First-principles data

[r2SCAN meta-GGA] orthorhombic Co₅Al₆ (Immm) (remark: the magnetic order is undecided): largest atomic moment = 0.52 μB, magnetisation = 0.00 T, size of the spin polarisation at Fermi level = 0.00 %, lead of parallel spins over the best other order = -3 meV per magnetic atom
[OFR2] orthorhombic Fe₅Ir₃ (Cmmm): largest atomic moment = 2.84 μB, magnetisation = 0.00 T, size of the spin polarisation at Fermi level = 0.00 %, lead of parallel spins over the best other order = -21 meV per magnetic atom
[r2SCAN meta-GGA] Fe2MnGe (Fm-3m): largest atomic moment = 2.97 μB, magnetisation = 0.00 T, size of the spin polarisation at Fermi level = 0.00 %, lead of parallel spins over the best other order = -109 meV per magnetic atom; vs expt.: Fe2MnGe (hexagonal DO19, P63/mmc): saturation moment per atom 1.212 μB (5 K, vibrating sample magnetometry)
[r2SCAN meta-GGA] tetragonal RhO₂ (P4₂/mnm) (remark: the magnetic order is undecided): largest atomic moment = 0.32 μB, magnetisation = 0.26 T, size of the spin polarisation at Fermi level = 21 %, lead of parallel spins over the best other order = 0.2 meV per magnetic atom
[r2SCAN meta-GGA] GdBiS3 (Pnma) (remark: the magnetic order is undecided): largest atomic moment = 6.98 μB, magnetisation = 0.00 T, lead of parallel spins over the best other order = 0.0 meV per magnetic atom
[r2SCAN+rVV10] cubic Gd₃InO (Pm-3m): largest atomic moment = 7.03 μB, magnetisation = 0.00 T, size of the spin polarisation at Fermi level = 0.00 %, lead of parallel spins over the best other order = -20 meV per magnetic atom
[HSE06 hybrid DFT] Cs24Cr7O25(TeO3) (P1) (remark: the magnetic order is undecided): largest atomic moment = 1.52 μB, magnetisation = 0.02 T, lead of parallel spins over the best other order = -28 meV per magnetic atom
[r2SCAN meta-GGA] Ag18RhN6Se5O18 (P1): largest atomic moment = 0.24 μB, magnetisation = 0.00 T, lead of parallel spins over the best other order = -4 meV per magnetic atom
[r2SCAN+rVV10] Ag3MnF7 (P4/mbm): largest atomic moment = 2.45 μB, magnetisation = 0.00 T, lead of parallel spins over the best other order = -1 meV per magnetic atom
[r2SCAN meta-GGA] tetragonal NiRh₈ (I4/mmm): largest atomic moment = 0.76 μB, magnetisation = 0.00 T, size of the spin polarisation at Fermi level = 0.00 %, lead of parallel spins over the best other order = -14 meV per magnetic atom
[r2SCAN+U] NaV2O4 (Pnma): largest atomic moment = 1.46 μB, magnetisation = 0.49 T, lead of parallel spins over the best other order = 16 meV per magnetic atom
[r2SCAN meta-GGA] tetragonal PdPt₃ (I4/mmm): largest atomic moment = 0.47 μB, magnetisation = 0.28 T, size of the spin polarisation at Fermi level = 26 %, lead of parallel spins over the best other order = 5 meV per magnetic atom
[r2SCAN+U] cubic Sr₄CuFe₃O₁₂ (Im-3m): largest atomic moment = 3.24 μB, magnetisation = 0.51 T, size of the spin polarisation at Fermi level = 35 %
[HSE06 hybrid DFT] Cu8Ti15TaO40 (P1) (remark: the magnetic order is undecided): largest atomic moment = 0.77 μB, magnetisation = 0.09 T, lead of parallel spins over the best other order = -2 meV per magnetic atom
[r2SCAN meta-GGA] triclinic Ag₁₆Ta₁₅TcO₄₈ (P1): largest atomic moment = 1.03 μB, magnetisation = 0.00 T, lead of parallel spins over the best other order = -4 meV per magnetic atom
[r2SCAN meta-GGA] orthorhombic Zr₁₅TaO₃₂ (I222) (remark: the magnetic order is undecided): largest atomic moment = 0.38 μB, magnetisation = 0.02 T, lead of parallel spins over the best other order = 0.0 meV per magnetic atom
[r2SCAN meta-GGA] orthorhombic Ti₂FeRu₃Rh₂B₂ (Pbam): largest atomic moment = 3.31 μB, magnetisation = 0.00 T, size of the spin polarisation at Fermi level = 0.00 %, lead of parallel spins over the best other order = -13 meV per magnetic atom; vs expt.: Ti2FeRu3Rh2B2 (P4/mbm): saturation moment per atom 0.17 μB (5 K, at 7 T)
[r2SCAN meta-GGA] PdAs2O6 (P-31m): largest atomic moment = 1.36 μB, magnetisation = 0.00 T, lead of parallel spins over the best other order = -49 meV per magnetic atom; vs expt.: ordered moment 1.92 μB (for Pd, at 5 K, by neutron diffraction, on a powder)
[r2SCAN+U] Zn15NiW8O32 (P1): largest atomic moment = 1.57 μB, magnetisation = 0.00 T, lead of parallel spins over the best other order = -2 meV per magnetic atom
[r2SCAN meta-GGA] MnCuAl2 (P4/mmm): largest atomic moment = 3.05 μB, magnetisation = 0.00 T, size of the spin polarisation at Fermi level = 0.00 %, lead of parallel spins over the best other order = -22 meV per magnetic atom
[revTPSS] rhombohedral FeCo₆ (R-3): largest atomic moment = 2.61 μB, magnetisation = 1.99 T, size of the spin polarisation at Fermi level = 68 %, lead of parallel spins over the best other order = 110 meV per magnetic atom
[r2SCAN meta-GGA] orthorhombic Fe₅AlSi₄ (P2₁2₁2₁): largest atomic moment = 1.56 μB, magnetisation = 0.67 T, size of the spin polarisation at Fermi level = 69 %, lead of parallel spins over the best other order = 15 meV per magnetic atom
[r2SCAN meta-GGA] monoclinic YNi₃Ge₂ (C2/m) (remark: the magnetic order is undecided): largest atomic moment = 0.30 μB, magnetisation = 0.05 T, size of the spin polarisation at Fermi level = 1 %, lead of parallel spins over the best other order = 1 meV per magnetic atom
[r2SCAN+rVV10] rhombohedral CrTi₃Se₈ (R-3m) (remark: the magnetic order is undecided): largest atomic moment = 2.71 μB, magnetisation = 0.00 T, size of the spin polarisation at Fermi level = 0.00 %, lead of parallel spins over the best other order = -3 meV per magnetic atom